At the DFT (LDA) level, body-centered cubic Ta shows a volume of 17.2 Å³/atom. In the lab, it shows a volume of 18.01 Å³/atom (diffraction).

At the SevenNet-l3i5 (machine-learned potential) level, tetragonal Ba2LaTaO6 (space group P4/mmm, tetragonal) shows a volume of 16.9 Å³/atom.